Calculated properties

C4 Ca1 O4 (I4₁/amd, tetragonal); BEEF-vdW; calculated energy band gap: 3.90 eV
Mo1 P1 (P6̄m2, hexagonal); r2SCAN meta-GGA; calculated energy band gap: 0.00 eV [expt.: band gap 0 eV (a metal, no gap)]